{"formula": "ordered Mg₀.₂₅Zn₀.₇₅Te", "sg": "P4̄m2, #115", "xc": "evGW@r2SCAN", "calculated band gap [eV]": 2.94, "experimental value": "Mg0.25Zn0.75Te (alloy, F-43m): band gap 2.4 eV (UV-vis-NIR transmittance)"}